Simulation summary

- 3C-SiC in F4̄3m, cubic, +4.5% biaxial strain in the (111) plane: LAK volume per atom 11.3 Å³/atom [lab value: unstrained SiC (F-43m): volume 10.35 Å³/atom (diffraction)]
- Sn3SSe3Te2 in P3m1: HSE06+D3(BJ) volume per atom 25.8 Å³/atom
- Na₂PbGeSe₄ in Cm, monoclinic: r²SCAN+rVV10 volume per atom 24.7 Å³/atom
- PdCo2Sn4 in R-3m: SevenNet-0 (machine-learned potential) volume per atom 19.4 Å³/atom
- TiCu2 in Fd-3m: SevenNet-l3i5 (machine-learned potential) volume per atom 13.5 Å³/atom
- Al4P3Sb in P3m1: DFT-HSE06 volume per atom 22.5 Å³/atom
- RhAlI₆ in C2, monoclinic: DFT (LDA) volume per atom 31.7 Å³/atom
- GaAlPN in Pmm2, orthorhombic: DFT (LDA) volume per atom 14.9 Å³/atom
- CsAlH₄ in F4̄3m, cubic: r²SCAN+D3(BJ) volume per atom 20.5 Å³/atom
- TaNb₂Co₂Mo in Cmmm, orthorhombic: DFT-HSE06 volume per atom 14.7 Å³/atom
- Mg4AuAg2 in R-3m: DFT-r2SCAN volume per atom 19.6 Å³/atom
- TiS₂ in P4₂/mnm, tetragonal: DFT-r2SCAN volume per atom 19.6 Å³/atom [lab value: TiS2 (C2/m): volume 39.12 Å³/atom (diffraction)]